Simulation summary

bcc antimony was studied in MS2, where its cell volume per atom equals 25 Å³ per atom. Experimentally, Sb (R-3m) has a volume of 30.20 Å³/atom (diffraction). cadmium orthotellurate in P2₁/c, #14 (+3% biaxial strain parallel to (010)) was studied in PET-MAD-S 1.6 (machine-learned potential), where its cell volume per atom equals 13 Å³ per atom. Cu₂Al₂SbPCl₂ in C2, #5 was studied in PET-OMat-S (machine-learned potential), where its cell volume per atom equals 26 Å³ per atom. Within optB88-vdW, In2SeS in R3m is found to have a cell volume per atom of 29 Å³ per atom.